Calculated properties

When HfNbMo2 intermetallic (space group Fm-3m, #225) is calculated with r²SCAN, the resistivity ρ at 300 K is 13 μΩ·cm.

When Mg3Y4Al (space group P4/mmm) is calculated with mBEEF, the enthalpy of formation is -0.2 eV per atom.

When Ba2LaRuO6 (barium lanthanum ruthenium oxide) (space group P-1, #2) is calculated with GGA-PBEsol (remark: not the ground state), the volume is 15 Å3/atom. Experimentally, Ba2LaRuO6 (P-1) has a volume of 15.59 Å³/atom (diffraction).

When gamma′-TiCo3 (+1.2% biaxial strain in the (110) plane) is calculated with GGA-PBEsol, the volume is 11 Å3/atom. Experiment gives unstrained TiCo3 (Pm-3m) a volume of 11.80 Å³/atom (diffraction).

When PbAl2O4 (space group P6322) is calculated with HSE, the lowest zone-center optical phonon frequency (negative if imaginary) is -136.0 cm⁻¹.

When scheelite-type HfGeO4 is calculated with GGA-PBEsol, the lowest zone-center optical phonon frequency (negative if imaginary) is 139.9 cm⁻¹, the average electronic part of the relative permittivity is 4.756, the n_avg (long-wavelength limit, mean over directions) is 2.181 and the double refraction (ne − no) is -0.065.

We ran LAK on ordered TiWGe0.5Si0.5 (space group P4mm, #99) and found that its density of states N(E) averaged over approximately EF ± 0.2 eV is 0.627 states/eV per atom.

When Rb3CdH5 (rubidium cadmium hydride) (space group I4/mcm, #140) (+2.4% biaxial strain in the (001) plane, other dimensions held) is calculated with PET-MAD-S 1.6 (machine-learned potential), the E_strained − E_unstrained is 2.382 meV atom⁻¹ and the half-trace of the in-plane stress tensor (compression negative) is 0.718 GPa.

We ran GW (G₀W₀@r²SCAN) on B5P3AsSb (space group R3m, #160) and found that its computed bandgap is 0.8 eV.

We ran r²SCAN+D3(BJ) on N2S3O2 (space group C2/c) (at 6 GPa) and found that its unit-cell parameter a is 15.44 Å, its unit cell dimension b is 4.232 Å, its length of lattice vector c is 5.832 Å, its theoretical density is 2.750 g cm⁻³, its average distance from each atom to its closest neighbor is 1.512 Å and its shortest center-to-vertex distance in the S coordination polyhedron is 1.471 Å. Experimentally, N2S3O2 (C2/c) has a = 16.329, b = 4.518 Å (X-ray structure determination, on the paper's own axes).

When β1-Cu3Al (space group Fm-3m, #225) is calculated with HSE (remark: without LO-TO splitting), the highest phonon wavenumber at q = 0 (without LO–TO splitting) is 281 cm⁻¹.

We ran r²SCAN on Sc4InN5 (space group Immm) and found that its bulk modulus B is 206 GPa.

We ran GGA-PBEsol on ordered SrTe0.25Se0.75 (space group Pmmm, #47) (remark: without LO-TO splitting) and found that its highest phonon wavenumber at q = 0 (without LO–TO splitting) is 168 cm⁻¹.

When rocksalt ZnO (space group Fm-3m, #225) is calculated with rev-vdW-DF2, the volume is 10 Å3/atom. As measured, ZnO (P63mc) has a volume of 11.90 Å³/atom (293 K, diffraction).

When LaAu2Zn3 intermetallic (space group P6/mmm, #191) is calculated with GGA-PBEsol, the density of states N(E) averaged over approximately EF ± 0.2 eV is 0.543 states/eV per atom, the polycrystalline shear modulus in the Voigt-Reuss-Hill approximation is 40.93 GPa, the aggregate Young's modulus Y (VRH) is 108.6 GPa, the elastic constant C11 is 153.3 GPa, the elastic constant C12 is 73.47 GPa and the elastic constant C13 is 78.22 GPa.

When KBe2BO3F2 (space group R32, #155) is calculated with HSE, the computed minimum direct energy gap is 8.141 eV. As measured, it has an optical gap of 8.43 eV (UV absorption edge).